{"compound": "selenium (Se)", "space_group": "P3₁21", "system": "-1.2% equibiaxial strain in (0001)", "method": "PBE+D3(BJ)", "calculated smallest direct gap [eV]": 0.358, "measured": "unstrained Se (P3221): smallest direct gap 1.95 eV (at an unstated temperature)"}
{"compound": "BiSb₅Te₆", "space_group": "P3m1", "system": "+2.4% equibiaxial strain in (0001)", "method": "PBE+D3(BJ)", "elastic strain energy [meV/atom]": 7.991, "mean in-plane stress σ∥ (positive = tensile) [GPa]": 1.637}